rhombohedral NaAsF6: calculated and measured properties

### Lattice constant a
| source | value | notes |
|---|---|---|
| DFT-PBEsol | 5.297 Å | calculated |
| measured | 5.336 Å | powder XRD |

### Lattice constant c
| source | value | notes |
|---|---|---|
| DFT-PBEsol | 14.2 Å | calculated |
| measured | 13.979 Å | powder XRD |